{"formula": "trigonal Al5 B1 N6", "sg": "P3m1", "xc": "PBE", "V/N [Å^3/atom]": 10.0}
{"formula": "paramelaconite (Cu4O3)", "case": "(001) biaxial strain, ε = -1.5%", "xc": "PBE", "V/N [Å^3/atom]": 12.2, "observed": "unstrained Cu4O3 (I41/amd): volume 12.09 Å³/atom (diffraction)"}
{"formula": "monoclinic As1 Ga2 P1", "sg": "Cm", "xc": "PBE", "V/N [Å^3/atom]": 22.2}
{"formula": "hexagonal Cr1 Mo3 N4", "sg": "P-6m2", "case": "(0001) biaxial strain, ε = +0.8%", "xc": "r2SCAN+SOC", "V/N [Å^3/atom]": 9.6}
{"formula": "SrAgSeBr", "sg": "P4/nmm", "xc": "PBEsol+D3(BJ)", "V/N [Å^3/atom]": 23.5}
{"formula": "orthorhombic Cl4 Cu1 In1", "sg": "Cmmm", "case": "under 6 GPa pressure", "xc": "PBE+D3", "V/N [Å^3/atom]": 20.6}
{"formula": "hexagonal Al1 B1 C2 Na2", "sg": "P-6m2", "xc": "PET-MAD-S 1.6 (machine-learned potential)", "V/N [Å^3/atom]": 12.4}
{"formula": "zinc-blende SiGe", "case": "+1% [111] uniaxial strain", "xc": "Tersoff (force field)", "V/N [Å^3/atom]": 21.4}
{"formula": "tetragonal Nb2 S5", "sg": "I4/mmm", "xc": "GFN1-xTB (tight binding)", "V/N [Å^3/atom]": 32.6}
{"formula": "hexagonal S4 Ta1 Zr1", "sg": "P-6m2", "xc": "PBE+D3(BJ)", "V/N [Å^3/atom]": 20.1}
{"formula": "WMoO6", "sg": "P4mm", "case": "-1% biaxial strain in the (001) plane", "xc": "PET-OMAD-S (machine-learned potential)", "V/N [Å^3/atom]": 13.8}
{"formula": "HfWO5", "sg": "I4mm", "case": "at 9 GPa", "xc": "PBE", "V/N [Å^3/atom]": 18.2}